DFT results

PBEsol+DMFT gives TiTa2HfO8 (P2/m, no. 10) (at a pressure of 5 GPa) a maximum PM-phase persistent d-shell moment of 0.848 Bohr magnetons, a max. d-shell μ_inst of 1.339 Bohr magnetons and an effective mass enhancement of 2.417.
DFT-r2SCAN predicts that LaO2 (P42/mnm) (remark: doubtful: a missing or small moment may come from starting with too little spin, or none) has a density of states N(E) averaged over approximately E_F ± 0.2 eV of 0.296 states/eV per atom and a structural energy difference relative to the C2/m form of 475.5 meV per atom.
DFT-PBEsol gives LuGeNO2 (Imma, no. 74) an E_f of -1.86 eV/atom.
DFT-PBEsol gives SnSi3O8 (Immm, no. 71) (-0.75% uniaxial strain parallel to [100]) a volume of 8.9 Å3/atom.
DFT-r2SCAN gives AlPd6Co (P4/mmm, no. 123) (remark: not the ground state) a maximum spin magnetic moment on a single atom of 2.357 Bohr magnetons.
DFT-PBEsol gives lithium bromide (P63mc, no. 186) (at a pressure of 3 GPa) a volume of 21.9 Å3/atom. As measured, LiBr (Fm-3m) at ambient pressure has a volume of 20.81 Å³/atom (diffraction).
LAK predicts that V7Rh (I4/mmm) (remark: doubtful: it includes the strain energy of another functional's geometry) has an E_f of -0.18 eV/atom.
DFT-PBEsol gives Ba2VO3H (Immm) (at 6 GPa) (remark: doubtful: it relaxed to a cell whose proportions differ from the given one's by over 8%) a volume of 13.7 Å3/atom.
MS2 predicts that TaAlPb2O6 (P4/mmm, no. 123) (lattice parameters set to Pb2FeTaO6 values) has an energy at which optical absorption first reaches 10 per micrometre of 3.462 eV, a reflectance R at λ = 589 nm of 21.84 %, a 589 nm refractive index of 2.755, an optical extinction coefficient at a wavelength of 589 nm of 0.003, a 193 nm refractive index of 2.126 and an optical extinction coefficient at a wavelength of 193 nm of 2.106.
DFT (LDA) gives C5FeO5 (C2/c, no. 15) (remark: doubtful) a harmonic average of the effective mass of holes over crystal directions of 7.548 m_e.
v2-sregTM predicts that silica (Cc, no. 9) has a calculated minimum vertical band gap of 5.606 eV. Experimentally, SiO2 (P42/mnm) has an optical gap of 8.75 eV (single crystal, 290 K, optical absorption threshold).
SCAN0 gives CdCu2O4 (I41/a, no. 88) a calculated minimum vertical band gap of 2.704 eV.
DFT-HSE06 predicts that Mg2PAs3 (Cmc21, no. 36) has an E_f of -0.32 eV/atom.
optB88-vdW predicts that BiZn3Rh4 (I4/mmm, no. 139) has a density of states N(E) averaged over approximately E_F ± 0.2 eV of 0.260 states/eV per atom.
vdW-DF-C09 predicts that Ti5Ta (Amm2) has a density of states N(E) averaged over approximately E_F ± 0.2 eV of 1.399 states/eV per atom.
DFT-r2SCAN predicts that B19 AuTi (Pmma, no. 51) (at a pressure of 2.5 GPa) has a calculated band gap E_g of 0.00 eV.